MgMnCr4O8 in I-4m2 by PBE+U => net magnetic moment 0.36 μB per atom
Ge2SiN4 in Cc, no. 9, uniaxial [010] strain of -2% by r2SCAN => lattice constant a 6.799 Å, lattice constant b 9.258 Å, lattice constant c 5.796 Å, density 5.145 g/cm³, mean distance to the nearest neighbour 1.773 Å, shortest distance from N to its first shell of neighbours 1.730 Å
Zn3S2Se in Cm, no. 8, ordered variant in Imm2 by LDA => calculated band gap 1.74 eV
BaO in P4/nmm by HSE06 => calculated smallest direct gap 4.923 eV [lab value: BaO (NaCl type, Fm-3m): smallest direct gap 3.98 eV (single crystal, 2 K, direct gap at X point)]
C40 CrSi2, -1.5% (0001) biaxial strain by r2SCAN => volume 11.3 Å³ per atom [lab value: unstrained CrSi2 (P6422): volume 12.02 Å³/atom (diffraction)]
ScInO3 in Cm, no. 8 by PBEsol => shear modulus (Hill average) 42.97 GPa, Young's modulus (Hill average) 117.2 GPa, Poisson's ratio (Hill average) 0.364, longitudinal speed of sound in a polycrystal 6.032 km/s, transverse speed of sound in a polycrystal 2.789 km/s
MgHg3Zn4S8 in Pm, +2.25% uniaxial strain along [100], other dimensions held by PBEsol => calculated band gap 0.60 eV
CdZnTe2 in P-4m2, -0.5% uniaxial strain along [100] by MACE-MPA-0 (machine-learned potential) => lowest optical phonon at the zone centre (negative if imaginary) 39.70 cm⁻¹